Simulation summary

monoclinic C5H8NO3PS (P21/c), under an applied pressure of 1.5 GPa by MACE-MPA-0+D3(BJ) (machine-learned potential) (remark: doubtful: it relaxed to a cell whose proportions differ from the given one's by over 8%) → cell volume per atom 9.8 Å^3/atom; vs measured: C5H8NO3PS (P21/c) at ambient pressure: volume 10.47 Å³/atom (180 K, diffraction)
tetragonal EuNiSn3 (I4mm), +1.6% (001) biaxial strain by PBEsol → cell volume per atom 23.6 Å^3/atom
trigonal PtSSe (P3m1) by rev-vdW-DF2 → cell volume per atom 19.3 Å^3/atom
AsSe (Cmc21), at 4.5 GPa by r2SCAN+D3(BJ) → cell volume per atom 20.8 Å^3/atom; vs measured: AsSe (P21/c) at ambient pressure: volume 26.63 Å³/atom (diffraction)
cubic PbTi2RuO6 (Fm-3m), under an applied pressure of 8 GPa by PBEsol → cell volume per atom 11.2 Å^3/atom
triclinic C6H8N10O10 (P-1), -0.5% (001) biaxial strain by PET-OMAD-S+D3(BJ) (machine-learned potential) → cell volume per atom 9.9 Å^3/atom; vs measured: unstrained C6H8N10O10 (P-1): volume 10.11 Å³/atom (173 K, diffraction)
L12 PtNi3 (Pm-3m), uniaxial strain ∥ [110]: -1.5% by PBEsol → cell volume per atom 11.6 Å^3/atom
Pd3Zn2In (P4/mmm), -2.4% uniaxial strain along [100] by r2SCAN → cell volume per atom 15.1 Å^3/atom
tetragonal YScIn6 (P4/mmm) by PBEsol → cell volume per atom 22.9 Å^3/atom
trigonal Ti3C2 (P-3m1) by HSE06 → cell volume per atom 11.9 Å^3/atom
tetragonal MnGe2 (P4/mmm), NSP calculation by LDA → cell volume per atom 14.1 Å^3/atom
rhombohedral Ca2HfBiO6 (R3), uniaxial strain ∥ [1-100]: +3% by r2SCAN → cell volume per atom 14.1 Å^3/atom
cubic ScPd2Sb (Fm-3m) by r2SCAN → cell volume per atom 17.7 Å^3/atom
trigonal CsHgScCl6 (P312) by PET-OMat-S (machine-learned potential) → cell volume per atom 35.2 Å^3/atom
Li2TlGaSe2Te2 (P1) by PBEsol → cell volume per atom 27.9 Å^3/atom
cubic CrAl (Pm-3m) by r2SCAN (remark: not the ground state) → cell volume per atom 13.9 Å^3/atom